Computed values

| Crystal | Symmetry | System | Functional | Mean atomic volume [Å3/atom] | measured |
|---|---|---|---|---|---|
| Al<sub>4</sub>P<sub>2</sub>AsSb | Cm | - | GFN1-xTB (tight binding) | 22 | - |
| V<sub>2</sub>Ni | Fm-3m | - | LDA | 14 | - |
| TeI2 | P42/mnm | at 1 GPa | PBE+D3+SOC | 43 | - |
| InGaO<sub>3</sub> | Cm | -1.5% (100) biaxial strain | MACE-MPA-0 (machine-learned potential) | 12 | unstrained InGaO3 (P63/mmc): volume 11.42 Å³/atom (diffraction) |
| L11 PtPd | R-3m | -2% (0001) biaxial strain | EAM (force field) | 15 | - |
| Fe<sub>7</sub>W | Im-3m | - | PBEsol | 11 | - |
| Au<sub>3</sub>In<sub>2</sub> | P-3m1 | - | PBE | 22 | - |
| HgZnSSe | P3m1 | - | Stillinger-Weber (force field) | 24 | - |
| zincblende tantalum nitride | - | - | PBEsol | 13 | TaN (P6/mmm): volume 11.28 Å³/atom (diffraction) |
| Cd5SeTe4 | R3m | +0.8% biaxial strain in the (0001) plane | PBE | 36 | - |
| CsCl-type ruthenium aluminide | - | -1% (111) biaxial strain | rev-vdW-DF2 | 13 | unstrained RuAl (Pm-3m): volume 13.39 Å³/atom (diffraction) |
| α-MoSi2 | I4/mmm | +1.5% biaxial strain in the (110) plane | MACE-MPA-0 (machine-learned potential) | 14 | unstrained MoSi2 (I4/mmm): volume 13.42 Å³/atom (diffraction) |